Calculated properties

ScZrIn (No. 107), (100) face, 8.2 Å film
functional: DFT (PBEsol)
calculated bandgap: 0.00 eV

RuCo2NiPtAl5 (No. 38)
functional: r2SCAN meta-GGA
formation energy from the elements: -0.69 eV atom⁻¹

Mg2Pt9Ag (P4/mmm), Au substituting for Mg, 1 in 8
functional: rev-vdW-DF2
remark: doubtful: it includes the strain energy of another functional's geometry
energy of substitution: 2.38 eV

V5W11 (No. 123), neutral tungsten vacancy (site 3 of 4), 32-atom cell
functional: BLYP
DOS near E_F (about ±0.4 eV): 0.690 states/eV per atom

Fr4AuCl3 (No. 65), neutral gold vacancy, 32-atom cell, from the pure elements
functional: DFT (PBEsol)
ΔE_f: 0.38 eV

TiCo2Ga (No. 225)
functional: DFT (PBEsol)
cell length a: 5.753 Å
lab value: a = 5.85 Å

TaWSSe3 (No. 156)
functional: r²SCAN+D3(BJ)
cell length a: 3.341 Å
unit-cell parameter c: 25.61 Å

Rh2Ag3AuZn6 (No. 107)
functional: AM05
remark: doubtful: it includes the strain energy of another functional's geometry
ΔE_mix vs. P4/mmm RhAu2Zn3 and P4/mmm RhAg2Zn3: -6.744 meV/atom

wurtz-stannite Cu2CdSiSe4, gold incorporated on the cadmium sublattice, 1 in 4
functional: r²SCAN+SOC
energy of substitution: 1.72 eV

CrGaSe3 (No. 11), 2D slab, 1 layer
functional: HSE06 hybrid DFT
total magnetic moment per atom: 0.60 μ_B/atom

CoNiCu3 (No. 160), (11-20) face, 6.2 Å film
functional: r2SCAN meta-GGA
surface formation energy: 2.12 J/m^2

Ba2Ag2AsSb (P-6m2), (11-20) surface, 4.7 Å film
functional: r2SCAN meta-GGA
E_vac − E_VBM: 3.64 eV

Mo2Ru3Ni (P-6m2), W substituting for Mo, 12.5% W
functional: DFT (PBEsol)
DOS near E_F (about ±0.4 eV): 1.159 states/eV per atom
spin polarisation in the vicinity of the Fermi level: -5.01 %
highest spin magnetic moment among all atomic sites: 0.247 μB

Ni3InAl2 (No. 123), (101) face, 11.1 Å film
functional: GAM
work function Φ: 4.08 eV

LiMgCl2Br (P21/m), (010) surface, 9.4 Å film
functional: HSE06 hybrid DFT
E_vac − E_VBM: 7.81 eV

Sc2TiN3 (I4/mmm)
functional: rev-vdW-DF2
DOS near E_F (about ±0.4 eV): 0.239 states/eV per atom